Calculated properties

Ca1 Mg1 Ra2 Se4 (P2/m) by PBEsol → incompressibility 45 GPa
B1 Ca2 Co2 Si1 (Immm), (100) biaxial strain, ε = -3% by PBEsol → volume 16.8 Å³ per atom
Ag1 F4 Rh1 (Cmmm) by rVV10 → lowest ω_opt(Γ) (< 0 if imaginary) -38.79 1/cm
CdI2-type SiS2 (P-3m1), +3% biaxial strain in the (0001) plane by BEEF-vdW → volume 20.6 Å³ per atom [measured: unstrained SiS2 (I-42d): volume = 21.34 Å³/atom (diffraction)]
Ba2VS2Se2 (I4/mmm), on the lattice of Ba2TaS2Se2 by HSE06 → density of states N(E) averaged over approximately E_F ± 0.2 eV 0.269 states/eV per atom, spin polarisation in the vicinity of the Fermi level 98.87 %, maximum spin magnetic moment on a single atom 1.680 Bohr magnetons
Rh1 Ti1 Zr2 (P4/mmm) by HSE06 → formation enthalpy -0.46 eV per atom
Ca1 N1 Pd1 (P4/mmm) by PBEsol → formation enthalpy -0.62 eV per atom
Ag1 Ge1 In1 Se4 (I-4) by r²SCAN → volume 26.7 Å³ per atom
F1 H1 O1 Zn1 (Pnma) by optPBE-vdW → volume 9.9 Å³ per atom [measured: volume = 9.38 Å³/atom (diffraction)]
Bi2 O2 S1 (Pnnm), +0.5% strain applied along the [001] axis by r²SCAN (remark: without LO-TO splitting) → highest phonon wavenumber at q = 0 (without LO–TO splitting) 545 1/cm
N2 S1 Zr2 (I4/mmm) by AM05 → volume 20.3 Å³ per atom [measured: N2 S1 Zr2 (P-3m1): volume = 14.43 Å³/atom (diffraction)]
InTaO4 (Cmmm), +4.5% shear strain between [010] and [100] by r²SCAN → calculated energy gap 3.08 eV
N (C2/c), at 8 GPa by PBEsol+D3(BJ) → volume 12.1 Å³ per atom
H2 I1 K1 (Pmmn) by EV93 → reciprocal of the direction-averaged inverse hole effective mass 1.631 m0
MgY3C (Pm-3m), +2% uniaxial strain along [110] by LDA → density of states N(E) averaged over approximately E_F ± 0.2 eV 1.387 states/eV per atom
Rb2ZnSnTe4 (I-42m) by PET-OMAD-S (machine-learned potential) (remark: without LO-TO splitting) → highest phonon wavenumber at q = 0 (without LO–TO splitting) 196 1/cm
Co2 Fe1 N1 Pd1 (P4/mmm), strained +3.38% in shear between [110] and [001] by r²SCAN → total magnetic moment per atom 1.33 μB/atom
Co1 In2 Sc3 (P4/mmm) by MACE-MPA-0 (machine-learned potential) → lowest ω_opt(Γ) (< 0 if imaginary) 64.91 1/cm
Fe3 Ge1 (Fm-3m) by PBEsol → total magnetic moment per atom 1.27 μB/atom [measured: saturation moment per atom = 1.323 μB (saturation magnetisation)]
Cl4 F2 Lu1 Y1 (C2) by r²SCAN → ⟨ε_∞⟩ 3.304, n_∞ (orientational average) 1.818
C2 Ga1 Mo2 Ti1 (P6_3/mmc), at the lattice parameters of TiMo2AlC2 by PBEsol → electrical resistivity at 300 K 43.8 μΩ-cm
Mg1 O1 Y3 (Pm-3m) by LDA → density of states N(E) averaged over approximately E_F ± 0.2 eV 0.639 states/eV per atom
Cu1 Mo1 Nb1 Zr1 (F-43m), at the lattice parameters of ZrNbMoIr by HSE06 → calculated energy gap 0.00 eV
Ba1 Cd1 Ge1 (P6_3/mmc) by PBEsol → formation enthalpy -0.50 eV per atom